First-principles data

derived from perturbation theory for the dielectric response (r2SCAN) predicts that V2O5 (C2/m) has a largest principal refractive index of 2.48 and a largest principal Born charge of V of 6.87 e. r2SCAN+rVV10 gives SrMgBiSb (P4/nmm) an energy of formation of -0.83 eV per atom. r2SCAN+rVV10 gives BaAuO2 (P4/mmm) a least plasma energy over polarisations of 0.37 eV, a share of sunlight that a flat surface absorbs of 51 %, a plasmonic quality −ε1/ε2 at 633 nm of 0.00 and a reflectance at 633 nm of 47 %. DFT-PBE predicts that LiMgCo2P2 (P-3m1) has a volume of 12.8 Å³ per atom. DFT-PBEsol gives Zr2VO5(PO4) (Aem2) (remark: without LO-TO splitting) a top optical phonon of 1197 cm⁻¹. r2SCAN+rVV10 predicts that Ba2SrCl6 (I4/mmm) has a net moment of 0.00 μB per atom. DFT-r2SCAN gives LiAgIn2 (F-43m) a net moment of 0.00 μB per atom. r2SCAN+rVV10 gives Sb2Si3O9 (P63/m) an energy of formation of -2.49 eV per atom. derived from G0W0 from r2SCAN (with r2SCAN's spin-orbit coupling added) predicts that SbSCl (Pna21) has a calculated mismatch between 1.7 eV and the gap by G0W0 with spin-orbit coupling of 0.93 eV. DFT-PBEsol gives LaMgSiAs (P-3m1) a resistivity at 300 K of a square wire 8 nm wide of 41.2 μΩ cm. DFT-r2SCAN gives RuPo2 (Pnnm) a net moment of 0.00 μB per atom. DFT-r2SCAN gives ScTiMo2C4 (P-3m1) a net moment of 0.00 μB per atom. DFT-r2SCAN predicts that hexagonal WC (P-6m2) has a volume of 10.4 Å³ per atom. Experiment gives it a volume of 10.38 Å³/atom (diffraction). PET-OMAD, harmonic (on a structure that the potential relaxed and DFT didn't) gives CsAgTe (P4/nmm) (element: Ag) a lowest optical phonon at Γ (negative if imaginary) by a learned potential of 16 cm⁻¹, a highest phonon at Γ without the LO shift by a learned potential of 114 cm⁻¹, a lowest phonon among the waves that double the cell (negative if imaginary) by a learned potential of 13 cm⁻¹, a most imaginary phonon (negative, or 0 if there is none) by a learned potential of 0 cm⁻¹, a top of the phonon spectrum by a learned potential of 119 cm⁻¹ and a mean phonon frequency by a learned potential of 70 cm⁻¹. DFT-r2SCAN gives Tc3Sb4As3 (Im-3m) a volume of 19.6 Å³ per atom. DFT-r2SCAN gives MnIrGa (I-4m2) a share of sunlight that a flat surface absorbs of 43 %, a plasmonic quality −ε1/ε2 at 633 nm of 0.00, a reflectance at 633 nm of 57 %, a transmittance of daylight through a film 10 nm thick of 14 %, a contrast of the reflectance between polarisations at 633 nm of 9 points and a ratio of the second-greatest to the greatest of the three principal plasma energies of 1.